Crystal, Symmetry, Case, Method, Remark, Result, lab value
lanthanum yttrium lutetium oxide (La₂Y₃LuO₉), P3m1, "Hᵢ (q = 0) defect, supercell size: 45 atoms", HSE, -, calculated largest gap near E_F 4.080 eV; calculated E_LUMO − E_HOMO 1.107 eV; net magnetic moment of the simulation cell (spin only) 1 Bohr magnetons; highest spin moment of any atom 0.143 Bohr magnetons, -
ZrSi₃O₈, Cmmm, -, evGW0@r2SCAN, -, calculated largest gap near E_F 5.485 eV; calculated E_LUMO − E_HOMO 5.485 eV, -
sodium indium titanium fluoride (NaInTiF₆), P312, "V_F (q = 0) defect, supercell size: 27 atoms", RS-DDH, doubtful, calculated largest gap near E_F 3.171 eV, -
mercury zinc sulfide (HgZn₄S₅), I4̄, "Znᵢ (q = 0) defect, supercell size: 40 atoms", HSE, -, calculated largest gap near E_F 1.411 eV; calculated E_LUMO − E_HOMO 1.363 eV, -
GaAl₃PAs₃, P3m1, -, DD-RSH-CAM, -, calculated largest gap near E_F 2.208 eV; calculated E_LUMO − E_HOMO 2.208 eV, -
wurtzite ZnTe, P63mc, "Ta substituting for Zn, 1 in 18", DSH, doubtful, calculated largest gap near E_F 0.889 eV, "ZnTe (P63mc): band gap = 2.3 eV (nanostructure, micro-photoluminescence of single nanowires at room temperature)"
YTlSeTe, R3m, -, HISS, -, calculated largest gap near E_F 1.680 eV; calculated E_LUMO − E_HOMO 1.680 eV, -
manganese bismuth sulfide (MnBi₂S₄), P1̄, -, r²SCAN, not the ground state, calculated largest gap near E_F 1.191 eV; calculated E_LUMO − E_HOMO 1.191 eV, -